Formula & Symmetry & Case & experiment & Functional & Remark & Result \\
\hline
Al5P3Sb2 & R3m & - & - & PET-MAD-S 1.6 (machine-learned potential) & - & bulk modulus K 66 GPa \\
Al₄NSb₃ & I4̄2m & uniaxial [110] strain of +3% & - & MACE-MPA-0 (machine-learned potential) & without LO-TO splitting & ω_max(Γ) 491 1/cm \\
3C-SiC & F-43m & - & volume = 10.35 Å³/atom (diffraction) & GFN1-xTB (tight binding) & - & mean atomic volume 11.3 Å3/atom \\
InAlP2 & P-4m2 & at 2 GPa & - & BLYP & - & mean atomic volume 23.8 Å3/atom \\